| Crystal | Symmetry | System | Functional | Remark | Result | measured |
|---|---|---|---|---|---|---|
| orthorhombic PdSe2 | - | - | PBEsol | - | calculated band gap 0.00 eV | band gap 0.4 eV (thermal gap) |
| cubic Ag2O(111) slab | - | 11.1-Å-thick slab | LDA | - | EA 5.26 eV | - |
| Mg2CdZnS4 | No. 160 | Sb replacing S (SbS) (next to 1 Mg and 3 Zn), 1 of 16 replaced | r²SCAN | - | cell length a 4.009 angstrom; c-axis length 39.79 angstrom; mean dopant–neighbour distance over the 4 closest atoms 2.643 angstrom; lattice volume change on a per-atom basis 2.594 % | - |
| TlBi2 | P6/mmm | Ag substituting for Tl, 1 in 12 | SevenNet-l3i5 (machine-learned potential) | - | ΔE_sub 0.55 eV | - |
| SnBiSbTe4 | No. 160 | 2D sheet, 2 ML | optB88-vdW | doubtful | ionisation energy 5.01 eV | - |
| orthorhombic NiGe(001) slab | No. 62 | 11.5-Å-thick slab | LDA | - | vacuum work function 4.51 eV | - |
| ReMoO6 | No. 129 | Nb replacing Re (NbRe), 1 of 4 replaced | PBE | doubtful | ΔE_sub -2.82 eV | - |
| NbOI2 | No. 5 | 2D sheet, number of layers: 1 | r2SCAN+rVV10 | - | calculated band gap 1.16 eV | NbOI2 (C2): optical gap 1.74 eV (nanostructure, 100 nm, optical absorption) |
| Si3N4 | - | (0001)-oriented film, thickness t ≈ 7 Å | LDA | - | ionisation energy 6.10 eV | - |
| PtCu(100) slab | No. 12 | 14.6-Å-thick slab | r²SCAN | - | surface energy 2.01 J/m² | - |
| Pd3Ni | C2/c | (001) surface, 4.4 Å film | EAM (force field) | - | surface energy 1.53 J/m² | - |
| MnP-type PtGe | Pnma | (001) surface, 15.2 Å film | PBEsol | - | surface energy 1.39 J/m² | - |
| PtSnSe | P213 | (001) surface, 6.4 Å film | PBE | - | EA 4.60 eV | - |
| corundum-type In2O3(0001) slab | - | 9.7-Å-thick slab | r2SCAN+D4 | - | ionisation energy 6.79 eV | In2O3 (Ia-3): ionisation energy 8.15 eV |
| beta-Ge3N4(0001) slab | - | 7.7-Å-thick slab | r²SCAN | - | calculated band gap 1.15 eV | - |
| WCr2P3 | No. 187 | - | PBE | doubtful: it includes the strain energy of another functional's geometry | ΔEf -0.46 eV/atom | - |